Computed values

1. GeO2 (I4/m, tetragonal): PBE+D3(BJ) atomic volume 11.7 Å3/atom; vs observed: GeO2 (P42/mnm): volume = 9.22 Å³/atom (diffraction)
2. 14H-SiC (P3m1, trigonal): MEAM (force field) atomic volume 10.4 Å3/atom; vs observed: volume = 10.35 Å³/atom (diffraction)
3. hexagonal GeSb4Te7 (P-3m1): LDA (remark: doubtful: the gap is so narrow that the bands may be crossed or inverted) calculated minimum direct band gap 0.026 eV
4. Sn2SSe3 (P-3m1, trigonal), +2% uniaxial strain parallel to [1-100]: HSE06@PBE calculated band gap 1.03 eV
5. Sn3Ge3N8 (C2, monoclinic), -0.5% uniaxial strain parallel to [100]: RPBE orientationally averaged effective hole mass (harmonic average) 1.552 m0
6. α-AlLiO2 (R-3m, rhombohedral), under 12 GPa: LDA (VWN) effective mass of electrons 0.57 m0
7. AlMo4S8 (F-43m, cubic): r²SCAN a-axis lattice constant 9.778 angstrom, density ρ 4.741 g/cm^3, average nearest-neighbor distance ⟨dNN⟩ 2.311 angstrom, shortest S–neighbor distance in the first coordination shell 2.266 angstrom, d_max from S to its first coordination shell 2.339 angstrom; vs observed: a = 9.719 Å (diffraction)
8. Se5Te (C2), -1.5% biaxial strain in the (010) plane: SevenNet-l3i5+D3(BJ) (machine-learned potential) atomic volume 26.1 Å3/atom
9. PtNi3Si4 (Pmc21), -2% uniaxial strain along [100]: SevenNet-l3i5 (machine-learned potential) strain-induced change in total energy 1.238 meV per atom, stress along the uniaxial loading direction (positive for tension) -1.496 GPa
10. PdNi2 (Immm): GGA-PBEsol atomic volume 11.9 Å3/atom
11. NbZrHfN3 (Imm2, orthorhombic), +1% uniaxial strain parallel to [100]: LDA density of states N(E) averaged over approximately EF ± 0.2 eV 0.319 states/eV per atom
12. InGaSe2, sheet: PBE+D3(BJ) (remark: doubtful) electron affinity χ 4.36 eV
13. Ir2MoTa (P4/mmm, tetragonal): r²SCAN (remark: doubtful: it includes the strain energy of another functional's geometry) heat of formation -0.48 eV/atom
14. InSc3Y2Sb6 (Cm, monoclinic): GGA-PBE mean distance d_avg of the 6 nearest atoms from the Sb site 3.034 angstrom
15. rock-salt VO (Fm-3m, cubic), -1.5% equibiaxial strain in (110): MACE-MPA-0 (machine-learned potential) strain-induced change in total energy 3.629 meV per atom, ⟨σ∥⟩ (tension positive) -3.619 GPa
16. ZnHgTe2 (R3m), +2% biaxial strain in the (0001) plane: LDA atomic volume 31.3 Å3/atom
17. LaScSi2O7 (C2): GGA-PBE (remark: doubtful) orientationally averaged effective hole mass (harmonic average) 2.056 m0
18. TaScO4 (I-4m2, tetragonal): GGA-PBEsol calculated band gap 2.67 eV
19. Si2CGe (Pmn21, orthorhombic): TPSS (remark: doubtful: it includes the strain energy of another functional's geometry) heat of formation 0.14 eV/atom
20. CuRh2Mo2 (I4mm, tetragonal): SevenNet-0 (machine-learned potential) bulk modulus B 214 GPa
21. TiCaO3 (Pm-3m, cubic), fixed SrTiO3 cell: optB88-vdW bulk modulus B 151 GPa; vs observed: unstrained TiCaO3 (orthorhombic perovskite, Pnma): bulk modulus = 170.9 GPa (single crystal, single-crystal XRD equation of state)
22. SnZnAg6 (Pmm2, orthorhombic), -1.2% equibiaxial strain in (100): AM05 density of states N(E) averaged over approximately EF ± 0.2 eV 0.318 states/eV per atom
23. BiAgRb2Cl6 (P4/mmm, tetragonal): PET-MAD-S 1.6 (machine-learned potential) (remark: without LO-TO splitting) highest Γ-point phonon frequency 250 cm-1
24. delafossite AlAgO2 (R-3m, rhombohedral): LDA static εr 10.5